First-principles data

SnMg2GeN4 (Pmn2_1) / HSE / volume per atom: 12.7 A^3/atom
Zn3TlO4 (I-42m) / r²SCAN / ρ: 7.16 g/cm3 / E_compound − E_competing phases: 119 meV per atom / cohesion energy: 3.50 eV per atom / D(EF): 0.28 per eV per atom
PdCs2I2Cl4 (I4/mmm), (213) surface / r2SCAN+rVV10 / surface energy per unit area: 0.25 J/m2
Mg3NiO4 (Pm-3m) / r2SCAN+U+rVV10 / total magnetic moment per atom: 0.00 μ_B/atom
RbAu (rubidium auride) (Fm-3m) / DD-r2SCANH with spin-orbit coupling / energy by which the lowest direct gap exceeds the band gap with the DD-r2SCANH functional: 0.00 eV
hexagonal Li2O2 (P63/mmc) / PBE0 / calculated energy gap: 5.46 eV; vs experiment: optical gap 3.0 eV (powder, 295 K, UV/Vis diffuse reflectance)
GaAuZn2Te4 (I-42m), temperature: 600, bands: hse06, carriers: holes, doping: 19 / derived from AMSET without the carriers' screening of phonons (r2SCAN's bands fitted to HSE06's, with spin-orbit coupling), and from the phonons' Boltzmann equation (r2SCAN) / dimensionless figure of merit at 600 K, optimized over hole concentration, with the phonon thermal conductivity scaled from 300 K: 0.99
In4S3 (Pnnm), temperature: 300 / derived from AMSET without the carriers' screening of phonons (r2SCAN's bands fitted to HSE06's, with spin-orbit coupling), and from the phonons' Boltzmann equation (r2SCAN) / n-type zT_max at 600 K with κ_lat extrapolated from 300 K: 0.53
NiMgO2 (P4/mmm), (110) surface / r²SCAN / surface energy per unit area: 1.12 J/m2
LaOI (lanthanum oxide iodide) (P4/nmm) / HSE / calculated energy gap: 4.59 eV; vs experiment: band gap 4.82 eV (powder, diffuse reflectance)
Co4Ga2O9 (P-3c1), (01-13) surface, no spin / r²SCAN (remark: may be polar) / surface energy per unit area: 1.93 J/m2
MoCoTeO6 (P2_12_12) / Boltzmann equation in r2SCAN+U+rVV10 (remark: without scattering by spins) / r2SCAN+U+rVV10 mean lattice thermal conductivity κl at 300 K: 2.6 W/m·K